Computed values

tetragonal perovskite lead titanate, at 20 GPa
functional: PET-OMAD-S (machine-learned potential)
arithmetic mean of the Voigt and Reuss shear moduli: 109.7 GPa
E_VRH: 287.6 GPa
single-crystal elastic constant C11: 442.9 GPa
single-crystal elastic constant C12: 177.3 GPa
single-crystal elastic constant C13: 179.9 GPa
single-crystal elastic constant C33: 342.7 GPa
experimental value: PbTiO3 (P4mm) at ambient pressure: Young's modulus 81 GPa (298 K), C12 101 GPa (Brillouin scattering), C13 99 GPa (single crystal, Brillouin scattering), C33 60 GPa (single crystal, Brillouin scattering); PbTiO3 (tetragonal, P4mm) at ambient pressure: C11 237 GPa

ZnLa (space group Pm-3m)
functional: MACE-MPA-0 (machine-learned potential)
arithmetic mean of the Voigt and Reuss shear moduli: 21.91 GPa
E_VRH: 56.32 GPa
single-crystal elastic constant C11: 61.24 GPa
single-crystal elastic constant C12: 35.02 GPa
single-crystal elastic constant C44: 30.90 GPa
Poisson's ratio (Hill): 0.285

NaCl-type silver chloride
functional: PBEsol
arithmetic mean of the Voigt and Reuss shear moduli: 7.74 GPa
E_VRH: 22.23 GPa
single-crystal elastic constant C11: 78.25 GPa
single-crystal elastic constant C12: 46.80 GPa
single-crystal elastic constant C44: 4.61 GPa
Poisson's ratio (Hill): 0.435
experimental value: shear modulus 8.1 GPa (rock salt, 300 K, Hill average of single-crystal constants, ultrasonic pulse), Young's modulus 20 GPa, C11 60 GPa (NaCl structure), C12 36.11 GPa (NaCl type, single crystal, 300 K), C44 6.2 GPa (295 K), Poisson's ratio 0.413 (rock salt, 300 K, Hill average of single-crystal constants, ultrasonic pulse)

B3N2As (space group I-4m2), +0.8% biaxial strain in the (001) plane
functional: PBEsol
arithmetic mean of the Voigt and Reuss shear moduli: 217.9 GPa
E_VRH: 503.5 GPa
single-crystal elastic constant C11: 537.6 GPa
single-crystal elastic constant C12: 54.38 GPa
single-crystal elastic constant C13: 127.4 GPa

Zr3HfN4 (space group Cmmm)
functional: PET-OMat-S (machine-learned potential)
arithmetic mean of the Voigt and Reuss shear moduli: 131.0 GPa
E_VRH: 332.3 GPa
Poisson's ratio (Hill): 0.269
vL (polycrystal): 6.868 km/s
transverse elastic wave velocity in the polycrystal: 3.863 km/s
θD from the mean sound velocity: 558.6 K

Sc2InN3 (space group I4/mmm), +1.2% uniaxial strain along [001]
functional: PBEsol
arithmetic mean of the Voigt and Reuss shear moduli: 130.1 GPa
E_VRH: 318.8 GPa
single-crystal elastic constant C11: 408.5 GPa
single-crystal elastic constant C12: 86.68 GPa
single-crystal elastic constant C13: 116.0 GPa

tetragonal palladium oxide, at 5 GPa
functional: PBEsol
arithmetic mean of the Voigt and Reuss shear moduli: 33.41 GPa
E_VRH: 95.12 GPa
single-crystal elastic constant C11: 264.6 GPa
single-crystal elastic constant C12: 127.2 GPa
single-crystal elastic constant C13: 199.2 GPa
single-crystal elastic constant C33: 381.2 GPa

cesium auride (space group Pm-3m), +0.5% biaxial strain in the (001) plane
functional: PBEsol
arithmetic mean of the Voigt and Reuss shear moduli: 8.18 GPa
E_VRH: 20.79 GPa
strain energy: 0.038 meV per atom
average in-plane normal stress (+ tensile, − compressive): 0.107 GPa
Poisson's ratio (Hill): 0.270

TaRuGe (space group P4/nmm)
functional: PET-MAD-S 1.6 (machine-learned potential)
arithmetic mean of the Voigt and Reuss shear moduli: 95.84 GPa
E_VRH: 243.9 GPa
single-crystal elastic constant C11: 259.8 GPa
single-crystal elastic constant C12: 91.57 GPa
single-crystal elastic constant C13: 144.4 GPa
single-crystal elastic constant C33: 390.6 GPa

D022 titanium trialuminide (space group I4/mmm)
functional: PET-OMat-S (machine-learned potential)
arithmetic mean of the Voigt and Reuss shear moduli: 81.09 GPa
E_VRH: 191.6 GPa
single-crystal elastic constant C11: 181.2 GPa
single-crystal elastic constant C12: 79.48 GPa
single-crystal elastic constant C13: 41.85 GPa
single-crystal elastic constant C33: 213.7 GPa
experimental value: shear modulus 93 GPa (tI8, polycrystal, average of single-crystal constants), Young's modulus 215.7 GPa (D0_22), C11 217.7 GPa (tetragonal, single crystal), C12 57.7 GPa (tetragonal, single crystal), C13 45.5 GPa (tetragonal, single crystal), C33 217.5 GPa (tetragonal, single crystal)

wurtzite cadmium selenide
functional: PET-OMAD-S (machine-learned potential)
arithmetic mean of the Voigt and Reuss shear moduli: 14.21 GPa
E_VRH: 39.02 GPa
single-crystal elastic constant C11: 70.72 GPa
single-crystal elastic constant C12: 44.69 GPa
single-crystal elastic constant C13: 37.22 GPa
single-crystal elastic constant C33: 82.01 GPa
experimental value: shear modulus 15.3 GPa, Young's modulus 42.17 GPa (polycrystal, 295 K, from pulse-echo speeds of sound), C11 74.6 GPa (hexagonal, 298 K, ultrasound), C12 45.16 GPa (hexagonal, single crystal, 298 K), C13 39.3 GPa (single crystal, 298 K), C33 84.3 GPa

galena (lead sulfide) (space group Fm-3m), at 3 GPa
functional: PET-OMAD-S (machine-learned potential)
arithmetic mean of the Voigt and Reuss shear moduli: 27.17 GPa
E_VRH: 71.66 GPa
single-crystal elastic constant C11: 171.0 GPa
single-crystal elastic constant C12: 13.28 GPa
single-crystal elastic constant C44: 10.71 GPa
Poisson's ratio (Hill): 0.319
experimental value: PbS (Fm-3m) at ambient pressure: C44 25 GPa (single crystal); PbS (cubic, Fm-3m) at ambient pressure: Young's modulus 84 GPa (polycrystal, 293 K), C12 29.8 GPa; PbS (galena, Fm-3m) at ambient pressure: shear modulus 31.9 GPa (298 K, Voigt-Reuss-Hill average), C11 127 GPa (single crystal, 298 K); PbS (rock salt, Fm-3m) at ambient pressure: Poisson's ratio 0.28 (ultrasonic sound velocity)

B1 rubidium fluoride
functional: PBEsol
arithmetic mean of the Voigt and Reuss shear moduli: 14.66 GPa
E_VRH: 37.75 GPa
single-crystal elastic constant C11: 61.50 GPa
single-crystal elastic constant C12: 13.64 GPa
single-crystal elastic constant C44: 10.44 GPa
experimental value: shear modulus 13 GPa (rocksalt), Young's modulus 33.35 GPa (NaCl structure, polycrystal, 298 K, Voigt-Reuss-Hill average of single-crystal constants, from single-crystal elastic constants), C11 57 GPa (rock salt, single crystal), C12 14.49 GPa (NaCl type, single crystal, 300 K, adiabatic), C44 9.65 GPa

ZnAl2Se4 (space group I-4)
functional: PBEsol
arithmetic mean of the Voigt and Reuss shear moduli: 25.67 GPa
E_VRH: 64.15 GPa
single-crystal elastic constant C11: 62.68 GPa
single-crystal elastic constant C12: 30.16 GPa
single-crystal elastic constant C13: 33.45 GPa

B2 cesium iodide
functional: PET-OMAD-S (machine-learned potential)
arithmetic mean of the Voigt and Reuss shear moduli: 8.13 GPa
E_VRH: 19.92 GPa
single-crystal elastic constant C11: 25.15 GPa
single-crystal elastic constant C12: 5.59 GPa
single-crystal elastic constant C44: 7.18 GPa
Poisson's ratio (Hill): 0.226
experimental value: shear modulus 7.24 GPa (CsCl type, 298 K, Hill average of measured single-crystal constants, ultrasonic pulse), Young's modulus 18 GPa, C11 24.62 GPa (CsCl type, single crystal, 286 K), C12 6.61 GPa (CsCl type, single crystal, 298 K, adiabatic), C44 6.2 GPa (single crystal, 293 K, ultrasonic), Poisson's ratio 0.268 (CsCl structure, polycrystal, 298 K, Voigt-Reuss-Hill average of single-crystal constants, from single-crystal elastic constants)

BaHgO2 (space group R-3m)
functional: PBEsol
arithmetic mean of the Voigt and Reuss shear moduli: 12.05 GPa
E_VRH: 33.57 GPa
single-crystal elastic constant C11: 64.23 GPa
single-crystal elastic constant C12: 31.37 GPa
single-crystal elastic constant C13: 44.93 GPa

CaCu5-type YCu5
functional: PET-OMAD-S (machine-learned potential)
arithmetic mean of the Voigt and Reuss shear moduli: 45.95 GPa
E_VRH: 121.4 GPa
single-crystal elastic constant C11: 169.6 GPa
single-crystal elastic constant C12: 81.58 GPa
single-crystal elastic constant C13: 80.57 GPa
single-crystal elastic constant C33: 194.2 GPa

GaBP2 (space group P-4m2)
functional: PET-OMAD-S (machine-learned potential)
arithmetic mean of the Voigt and Reuss shear moduli: 70.64 GPa
E_VRH: 175.8 GPa
single-crystal elastic constant C11: 217.3 GPa
single-crystal elastic constant C12: 47.56 GPa
single-crystal elastic constant C13: 74.48 GPa
single-crystal elastic constant C33: 205.4 GPa

gallium arsenide, +2.4% biaxial strain in the (001) plane
functional: PBEsol
arithmetic mean of the Voigt and Reuss shear moduli: 41.37 GPa
E_VRH: 101.2 GPa
strain energy: 8.745 meV per atom
average in-plane normal stress (+ tensile, − compressive): 2.511 GPa
Poisson's ratio (Hill): 0.223
vL (polycrystal): 4.742 km/s
experimental value: unstrained GaAs (F-43m): shear modulus 46.6 GPa, Young's modulus 116 GPa, Poisson's ratio 0.244 (isotropic average of measured elastic constants), longitudinal speed of sound 5.09 km/s (298 K)

layered LiRhO2, -3% biaxial strain in the (0001) plane
functional: PBEsol
arithmetic mean of the Voigt and Reuss shear moduli: 53.62 GPa
E_VRH: 143.6 GPa
single-crystal elastic constant C11: 268.6 GPa
single-crystal elastic constant C12: 142.7 GPa
single-crystal elastic constant C13: 94.29 GPa

AgAl (space group P-3m1)
functional: PET-OMAD-S (machine-learned potential)
arithmetic mean of the Voigt and Reuss shear moduli: 19.38 GPa
E_VRH: 54.58 GPa
single-crystal elastic constant C11: 133.5 GPa
single-crystal elastic constant C12: 79.76 GPa
single-crystal elastic constant C13: 77.87 GPa
single-crystal elastic constant C33: 157.8 GPa

TlMgBi (space group P4/nmm)
functional: PBEsol
arithmetic mean of the Voigt and Reuss shear moduli: 10.28 GPa
E_VRH: 27.83 GPa
single-crystal elastic constant C11: 56.38 GPa
single-crystal elastic constant C12: 27.58 GPa
single-crystal elastic constant C13: 19.05 GPa
single-crystal elastic constant C33: 44.12 GPa

SnPbTe2 (space group P4/mmm)
functional: PBE
arithmetic mean of the Voigt and Reuss shear moduli: 25.72 GPa
E_VRH: 63.74 GPa
maximum phonon frequency at Γ (simulation cell): 81.31 cm^-1
PbTe–SnTe mixing energy (Fm-3m endmembers as reference): 5.973 meV per atom
Poisson's ratio (Hill): 0.239
vL (polycrystal): 3.256 km/s

KYS2 (space group R-3m)
functional: PET-OMAD-S (machine-learned potential)
arithmetic mean of the Voigt and Reuss shear moduli: 28.94 GPa
E_VRH: 71.26 GPa
single-crystal elastic constant C11: 92.31 GPa
single-crystal elastic constant C12: 22.79 GPa
single-crystal elastic constant C13: 24.09 GPa
single-crystal elastic constant C33: 72.68 GPa